- rhombohedral Hf6TaC4N3 (R3m, #160): DFT (r2SCAN) calculated band gap 0.00 eV
- trigonal LaLuO3 (P3m1, #156), +0.75% uniaxial strain parallel to [11-20]: GW (G0W0@PBE) (remark: doubtful: the k-points may have missed a band edge, or a crossing of bands) calculated band gap 4.67 eV; vs observed: LaLuO3 (Pnma): optical gap 5.6 eV (at an unstated temperature, on a single crystal)
- Hf2Ti3Mo3N8 (Pm), at 10 GPa: DFT (PBEsol) calculated band gap 0.00 eV
- orthorhombic InAlPSb (Pmm2, #25), ε_biax = -2% in the (001) plane: GW (G0W0@PBE) calculated band gap 0.64 eV
- LiAsF6 (R-3): DFT (PBEsol) calculated band gap 5.02 eV
- rhombohedral Tl3AsS3 (R3m, #160), [0001], [11-20] shear strain component = +2.25%: GW (G0W0@PBE) calculated band gap 1.28 eV
- rhombohedral TiSn3Se8 (R-3m, #166): HSEsol calculated band gap 0.47 eV
- tetragonal Mg2HfSiP4 (I-4, #82), pressurized to 10 GPa: DFT (PBEsol) calculated band gap 0.00 eV